First-principles data

Mg3Pd in No. 221 was studied in LAK, where its average volume per atom equals 19 A^3/atom. As measured, Mg3Pd (P63cm) has a volume of 19.39 Å³/atom (293 K, diffraction).